DFT results

crystal  space group  system  lab value  theory  remark  result
ReSSe  P-3m1  -  -  r2SCAN+rVV10  -  volume 19 Å³/atom
L10 PtCo  P4/mmm  uniaxially strained by -1.2% along [110]  -  r2SCAN meta-GGA  without LO-TO splitting  highest zone-center phonon frequency 209 cm-1
AlScMgO₄  Imma  -  -  r2SCAN+D3(BJ)  -  volume 11 Å³/atom
Ir2CuTa  Fm-3m  -  -  r2SCAN meta-GGA  -  density of states within about 0.2 eV of the Fermi level 0.184 states/eV per atom; mean Fermi velocity 4.392 10⁵ m/s
L12 Co₃Ti  -  -  volume = 11.80 Å³/atom (diffraction)  r2SCAN meta-GGA  doubtful  volume 12 Å³/atom
ZnHf₂N  P6₃/mmc  -  -  PET-OMat-S (machine-learned potential)  without LO-TO splitting  highest zone-center phonon frequency 531 cm-1
PbZnTe2  P3m1  -  -  r2SCAN meta-GGA  -  mean electron effective mass 0.10 m_e
CaSrNCl  R3̄m  -  -  DFT (PBEsol)  doubtful  hole mass (harmonic mean over directions) 2.370 m_e
Ta2Se3  P21/m  -  -  LDA (VWN)  -  calculated band gap 0.0 eV
V₃TiC₂  P3m1  -  -  mBEEF  -  density of states within about 0.2 eV of the Fermi level 0.666 states/eV per atom
Zn₂AsI  I4̄2d  -  -  DFT (PBEsol)  -  formation energy -0.3 eV/atom
HgZn3Te4  Amm2  -  -  DFT-LDA  without LO-TO splitting  highest zone-center phonon frequency 189 cm-1
Al₃NP₂  P4̄m2  -  -  r2SCAN meta-GGA  doubtful  hole mass (harmonic mean over directions) 0.417 m_e
SnTiS₄  P3m1  under biaxial strain of -3% in the (0001) plane  -  PET-OMat-S+D3(BJ) (machine-learned potential)  -  lowest optical phonon at the zone centre (negative if imaginary) 20.90 cm⁻¹
ordered In₀.₅Al₀.₅P₀.₂₅As₀.₇₅  P3m1  -  -  SOGGA  -  volume 25 Å³/atom
TaLaBa₂O₆  C2/m  -  -  HSE06+BSE  doubtful  binding energy of the lowest direct exciton 0.774 eV; energy of the lowest bright exciton 4.714 eV; refractive index at 589 nm with excitons 2.128
Ni₂Ta  Fd3̄m  -  Ni2Ta (I4/mmm): volume = 13.23 Å³/atom (diffraction)  HSE06 hybrid DFT  -  volume 13 Å³/atom
ordered Mg₀.₂Hg₀.₈S₀.₈Se₀.₂  R3m  under biaxial strain of -1.6% in the (0001) plane  -  r2SCAN meta-GGA  -  lattice constant a 4.136 Å; lattice constant c 51.86 Å; density 6.703 g/cm³; mean distance to the nearest neighbour 2.527 Å; shortest distance from Mg to its first shell of neighbours 2.442 Å; longest distance from Mg to its first shell of neighbours 2.541 Å
CdI2-type silicon disulfide  P3̄m1  (0001) plane strained biaxially by +3%, remaining dimensions unchanged  -  DSH  -  calculated smallest direct gap 3.222 eV
Ag₄Pt₄Pd  I4/mmm  -  -  DFT (PBEsol)  -  elastic constant C33 242.2 GPa; elastic constant C44 83.13 GPa; highest zone-centre vibration of the computed cell 185.0 cm⁻¹; energy of mixing from Pd5Ag4 and Pt5Ag4 in the I4/mmm structure 6.420 meV/atom; Poisson's ratio (Hill average) 0.362; longitudinal speed of sound in a polycrystal 4.176 km/s
Ge₃Pb₅  P4̄3m  -  -  PET-OMAD-S (machine-learned potential)  -  longitudinal speed of sound in a polycrystal 2.623 km/s; transverse speed of sound in a polycrystal 1.236 km/s; elastic Debye temperature 127.8 K
ordered Al₀.₂₅Ga₀.₇₅As₀.₂₅Sb₀.₇₅  Pmm2  -  -  r2SCAN meta-GGA  -  formation energy -0.3 eV/atom
BeAu2Br4  I-42m  -  -  r2SCAN meta-GGA  -  density 6.014 g/cm³; mean distance to the nearest neighbour 2.333 Å; lattice constant a 6.123 Å; lattice constant c 10.64 Å; mean distance from the Au site to its 4 nearest neighbours 2.671 Å
AlPdCaSi₂  I4̄m2  under biaxial strain of +2.4% in the (100) plane  -  optB88-vdW  -  volume 18 Å³/atom
WTaS₃Te  P3m1  uniaxially strained by +3% along [11̄00]  -  DFT-LDA  -  density of states within about 0.2 eV of the Fermi level 0.447 states/eV per atom
Al₂Ni₃PdHf₂  P4̄m2  -  -  DFT (PBEsol)  -  bulk modulus 173 GPa
NbAuAl  I4mm  -  -  MACE-MPA-0 (machine-learned potential)  -  formation energy -0.3 eV/atom
AlCoSi  P2₁/m  external pressure of 6 GPa  -  r2SCAN meta-GGA  without LO-TO splitting  highest zone-center phonon frequency 486 cm-1
Ti2PtPdGa2  P-6m2  at 8 GPa  -  PET-MAD-S 1.6 (machine-learned potential)  -  volume 14 Å³/atom
AgWNbTi  Pmmm  fixed TiNbWRu cell  -  AM05  -  density of states within about 0.2 eV of the Fermi level 0.806 states/eV per atom; mean Fermi velocity 4.075 10⁵ m/s
Fe₂MnSi  Fm3̄m  uniaxially strained by +1.5% along [001]  unstrained Fe2MnSi (Fm-3m): saturation moment per atom = 0.525 μB (magnetization)  r2SCAN meta-GGA  -  net magnetic moment 0.8 μB/atom
Cu2Al3  P-3m1  +1% uniaxial strain along [11-20]  -  EAM (force field)  -  energy relative to the unstrained cell 1.177 meV/atom; uniaxial stress, positive in tension 2.783 GPa